Computed values

Q: What does GGA-PBE give for cubic In4SbP3 (P-43m)?
A: The bulk modulus is 52 GPa.

Q: What does PBE+D3 give for InAlO3 (R3c) (+4.5% biaxial strain in the (11-20) plane)?
A: The volume is 11.0 Å³ per atom.

Task: estimate the GGA-PBEsol result for rhombohedral chromic oxide (R-3c).
Answer: electron effective mass 1.85 electron masses

Task: estimate the PET-MAD-S 1.6+D3(BJ) (machine-learned potential) result for hexagonal SnGe2 (P-6m2) (-1% biaxial strain in the (0001) plane).
Answer: energy relative to the unstrained cell 2.067 meV/atom and mean in-plane stress, positive in tension -1.236 GPa

Q: What does GGA-PBE give for a sheet of SnZnS2?
A: The hole mass (harmonic mean over directions) is 2.069 m_e.

Q: What does HSE06@PBE give for MgSiO3 (C2/m)?
A: The calculated band gap is 6.56 eV.
Experiment gives MgSiO3 (enstatite, Pbca) a band gap of 8.8 eV (300 K, normal-incidence specular reflectance).

Task: estimate the r2SCAN+D3(BJ) result for antifluorite Li2Se (Fm-3m).
Answer: hole mass (harmonic mean over directions) 0.604 m_e, shear modulus (Hill average) 29.30 GPa, Young's modulus (Hill average) 69.50 GPa, elastic constant C11 72.07 GPa and elastic constant C12 19.32 GPa

Task: estimate the PET-MAD-S 1.6 (machine-learned potential) result for rhombohedral Pb2SSe (R-3m).
Answer: volume 28.1 Å³ per atom

Q: What does SevenNet-l3i5 (machine-learned potential) give for orthorhombic ZnMg3O4 (Pmm2)?
A: The volume is 11.5 Å³ per atom.

Task: estimate the PET-OMat-S (machine-learned potential) result for trigonal ZnMgO2 (P3m1) (-3.6% biaxial strain in the (0001) plane, other dimensions held).
Answer: energy relative to the unstrained cell 31.06 meV/atom and mean in-plane stress, positive in tension -11.99 GPa

Q: What does GGA-PBE give for IrNi2Cu (Pmmm)?
A: The lattice constant a is 2.612 Å, the lattice constant b is 3.616 Å, the lattice constant c is 5.154 Å, the density is 12.73 g/cm³ and the mean distance to the nearest neighbour is 2.568 Å.

Q: What does GGA-PBE give for monoclinic AuSbS2 (C2/c)?
A: The hole mass (harmonic mean over directions) is 1.306 m_e.

Task: estimate the GGA-PBE result for C15 V2Ta (Fd-3m).
Answer: volume 15.2 Å³ per atom
When it is measured, the volume is 15.29 Å³/atom (diffraction).

Q: What does HSE give for a 2D form of HfSSe (-0.8% uniaxial strain along a shortest lattice vector)?
A: The electron affinity is 4.84 eV.

Q: What does GGA-PBE give for monoclinic AgNi2Pt6Fe3 (C2/m) (-2.4% biaxial strain in the (010) plane)?
A: The lattice constant a is 9.104 Å, the lattice constant b is 5.667 Å, the lattice constant c is 6.498 Å, the density is 15.50 g/cm³, the mean distance to the nearest neighbour is 2.621 Å and the shortest distance from Ni to its first shell of neighbours is 2.630 Å.

Task: estimate the GGA-PBEsol result for tetragonal TaTiC2 (P4/mmm).
Answer: density of states within about 0.4 eV of the Fermi level 0.290 states/eV per atom and energy relative to the R-3m order -7.505 meV/atom

Q: What does RPBE give for alpha-cristobalite SiO2 (P41212)?
A: The volume is 14.2 Å³ per atom.
Experimentally, SiO2 (P41212) has a volume of 14.27 Å³/atom (296 K, diffraction).

Q: What does GGA-PBE give for tetragonal SnHfCa2O6 (P4/mmm)?
A: The volume is 13.6 Å³ per atom.

Task: estimate the LDA result for Ca2FeI6 (Fm-3m) (on the lattice of Sr2FeI6).
Answer: mean distance to the nearest neighbour 2.787 Å and mean distance from the Ca site to its 12 nearest neighbours 3.690 Å

Task: estimate the GGA-PBEsol result for orthorhombic perovskite barium titanium oxide (-1.6% biaxial strain in the (001) plane).
Answer: energy relative to the unstrained cell 7.836 meV/atom and mean in-plane stress, positive in tension -6.027 GPa

Task: estimate the MACE-MPA-0 (machine-learned potential) result for periclase (magnesia).
Answer: volume 9.6 Å³ per atom
In experiments on MgO (Fm-3m), the volume is 9.34 Å³/atom (diffraction).

Task: estimate the r²SCAN result for NbVN2 (Cm).
Answer: formation energy -1.28 eV per atom

Q: What does r²SCAN give for trigonal CoZnTlF6 (P-31c)?
A: The largest spin moment on one atom is 2.830 μB.

Task: estimate the PET-MAD-S 1.6 (machine-learned potential) result for monoclinic LiNa5F6 (C2/m) (-1.5% uniaxial strain along [100]).
Answer: volume 11.4 Å³ per atom

Task: estimate the PET-OMAD-S (machine-learned potential) result for trigonal LiAgClBr (P3m1) (+2% biaxial strain in the (10-10) plane).
Answer: energy relative to the unstrained cell 1.379 meV/atom and mean in-plane stress, positive in tension 0.458 GPa

Task: estimate the PW91 result for Na3ScF6 (P21/c) (+2% biaxial strain in the (001) plane, other dimensions held).
Answer: calculated smallest direct gap 6.923 eV

Q: What does WC give for Na2La2Ti3O10 (I4/mmm) (at 4 GPa) (remark: doubtful)?
A: The hole mass (harmonic mean over directions) is 1.512 m_e.

Task: estimate the GFN1-xTB (tight binding) result for SiGe (P-3m1).
Answer: lowest optical phonon at the zone centre (negative if imaginary) 41.85 cm⁻¹

Task: estimate the GGA-PBEsol result for MnSnNP (P3m1) (+1% uniaxial strain along [1-100], other dimensions held).
Answer: calculated band gap 0.00 eV

Task: estimate the GGA-PBE result for hexagonal VTaN2 (P-6) (+0.75% uniaxial strain along [1-100]).
Answer: volume 10.6 Å³ per atom

Task: estimate the HSE result for trigonal SnSi5Ge6 (P3m1).
Answer: calculated band gap 0.33 eV

Q: What does MACE-MPA-0 (machine-learned potential) give for monoclinic Ni2PtZrSi4 (Pm) (remark: doubtful: it relaxed to a cell whose proportions differ from the given one's by over 8%; without LO-TO splitting)?
A: The highest zone-center phonon is 367 cm⁻¹.